Simulation summary

When GeSc2S4 (space group I-4m2) is calculated with LDA, the ΔHf is -1.6 eV atom⁻¹.
As measured, BiSeI (Pnma) has a band gap of 1.29 eV (powder, diffuse reflectance). When bismuth selenoiodide (space group Pnma) is calculated with HSEsol, the computed energy band gap is 2.2 eV.
When the (001) surface of Ca2Bi (space group I4/mmm) (8.5 Å film) is calculated with GGA-PBE, the EA is 2.9 eV.
We ran SevenNet-0 (machine-learned potential) on O_N (site 2 of 2) in β-germanium(IV) nitride (1/16 substitution) and found that its substitutional energy is -1.4 eV.
We ran WC on the (11-20) face of As1 Bi1 Ga1 In1 (space group R3m) (d_slab = 6.7 Å) and found that its EA is 4.3 eV.
We ran MACE-MPA-0 (machine-learned potential) on Bi_Sn (site 2 of 2) in Ag3 Sn2 Zn3 (space group Pmm2) (1/8 substitution) (remark: doubtful: it relaxed to a cell whose proportions differ from the given one's by over 8%) and found that its substitutional energy is 0.2 eV.
When the (10-10) face of alpha-sodium disulfide (d_slab = 11.1 Å) is calculated with HSE, the IP is 4.4 eV.
We ran PET-OMat-S (machine-learned potential) on Ga_Al (next to 4 As) in ordered AlP0.5As0.5 (space group R3m) (1/16 substitution) and found that its substitutional energy is 0.3 eV.